DFT results

compound, symmetry, system, theory, result, lab value
AgCdBeBS4, I-4, -, r²SCAN+rVV10, volume per atom 17.3 Å³ per atom, -
Cu29S4, P4mm, -, "r²SCAN+rVV10, with faces that a learned potential relaxed and DFT didn't", E_form of a 5 nm particle from MLFF-relaxed slabs not re-relaxed in DFT 0.055 eV/atom, -
Ir2Ga2Sn, Pbcn, (110) surface, r2SCAN, workfunction 4.34 eV, -
Gd5Ru2O12, C2/m, -, "a search for hops corrected in HSE06 (with a learned potential, which alone relaxed some or all structures)", copper interstitial migration energy along the most favorable pathway (HSE06) 1.92 eV, -
Y2ScTiGe2, P42/mmc, -, r2SCAN, max. atomic moment 1.29 μ_B; spontaneous magnetization 0.26 T; modulus of the electron spin polarization P(EF) 61 %; energy of the lowest non-ferromagnetic order relative to the ferromagnetic state 70 meV per magnetic atom, -
La2Co14B, P42/mnm, -, r2SCAN, incompressibility 134 GPa, -
KZn8GaAl10S24, P1, -, HSE06, volume per atom 21.8 Å³ per atom, -
RbNaTl6Sr12O16, P3m1, -, r²SCAN+rVV10, ΔHf -2.33 eV/atom, -
ScZr2PS4, R-3m, (0001) slab, r2SCAN, surface energy per unit area 0.11 J/m², -
K2Ba3Hf2O5ClF5, P4/nmm, (001) slab, r²SCAN+rVV10, electron affinity at the semilocal level 3.70 eV; semilocal ionization energy 7.32 eV, -
Ir8Zn4GaSi3, I4/mmm, -, r2SCAN, net spin moment 0.00 μB per atom, -
Zn4B6O12Se, I-43m, -, DD-r²SCANH with spin-orbit coupling, calculated VBM–CBM gap 7.62 eV, band gap = 4.42 eV (optical)